First-principles data

Crystal; Space group; System; expt.; Functional; Volume [Å3/atom]
LaPt₅; #191; biaxially strained by -1.5% in the (0001) plane; unstrained LaPt5 (P6/mmm): volume = 18.42 Å³/atom (diffraction); SevenNet-l3i5 (machine-learned potential); 18.8
Mo₃Ru₆Co; #156; biaxially strained by -1.5% in the (0001) plane; -; PET-OMat-S (machine-learned potential); 13.9
In4PAs2Sb; Cm; -; -; r2SCAN; 29.4
In₃GaSe₃S; #156; external pressure of 2 GPa; -; rVV10; 27.2
CaC2-type calcium peroxide; -; -; -; r2SCAN+rVV10; 11.8
ordered Hf₀.₇₅Zr₀.₂₅; #25; biaxially strained by +2.4% in the (010) plane; -; PBEsol; 22.5
HfZr₃WC₅; #160; under uniaxial strain of +3% in the [11-20] direction; -; PET-OMAD-S (machine-learned potential); 12.2
NiTi; #11; -; volume = 13.70 Å³/atom (diffraction); PET-MAD-S 1.6 (machine-learned potential); 13.6
hexagonal CsFeF₃; -; -; volume = 16.31 Å³/atom (diffraction); PBE+U; 17.0
Y₃Sc₂AlN₆; #156; under uniaxial strain of +1.2% in the [11-20] direction; -; PBE; 12.7
PbSnSTe; #12; under uniaxial strain of +1% in the [010] direction; -; PET-MAD-S 1.6 (machine-learned potential); 29.7
Na₂Li₂OSe; #160; external pressure of 12 GPa; -; PBEsol; 13.4
AgCu6In5; P3m1; -; -; MACE-MPA-0 (machine-learned potential); 18.5
hcp elemental silver; -; -; volume = 17.81 Å³/atom (diffraction); SCAN; 17.2
MoRu₃; #187; under uniaxial strain of +3% in the [11-20] direction; -; PET-OMat-S (machine-learned potential); 14.4
zinc-blende gallium antimonide; -; -; -; LAK; 30.7
Al5NP4; Imm2; -0.8% uniaxial strain along [010]; -; PET-OMAD-S (machine-learned potential); 17.9
potassium hexafluorostannate(IV); #225; -; -; LDA; 14.9
Hf₂ZrNbO₈; #25; -; -; SevenNet-l3i5 (machine-learned potential); 11.4
NbWCN; Pmma; -1.5% biaxial strain in the (001) plane; -; PBE; 10.3
Pb₂HfZrO₆; #123; external pressure of 12 GPa; -; MACE-MPA-0 (machine-learned potential); 13.7
rock-salt cadmium(II) oxide; -; -; volume = 12.94 Å³/atom (diffraction); MACE-MPA-0 (machine-learned potential); 13.6
GeSi₂C₂; #160; biaxially strained by +0.8% in the (0001) plane; -; PET-MAD-S 1.6 (machine-learned potential); 12.6
Hf2TiN3; Immm; +1.6% biaxial strain in the (001) plane; -; PBE; 11.3
magnesium metatitanate; #167; external pressure of 6 GPa; MgTiO3 (R-3) at ambient pressure: volume = 10.25 Å³/atom (diffraction); PBEsol; 9.9
cadmium(II) chloride; #166; -; volume = 24.94 Å³/atom (diffraction); r2SCAN+rVV10; 24.6
ordered Ga₀.₇₅Al₀.₂₅N; #38; -; -; MACE-MPA-0 (machine-learned potential); 11.4
CoFe3; P4/mmm; -; -; PBEsol; 11.0
Zr3N2; R-3c; -1% biaxial strain in the (10-10) plane; -; PBEsol; 13.9
L10 MnGa; -; external pressure of 3 GPa; -; PBE; 13.2
w-BN; P63mc; +1% uniaxial strain along [11-20]; unstrained BN (F-43m): volume = 5.91 Å³/atom (diffraction); non-SCC DFTB (tight binding); 6.4
BaSrTi2O6; Amm2; +3% biaxial strain in the (001) plane; -; LDA; 12.4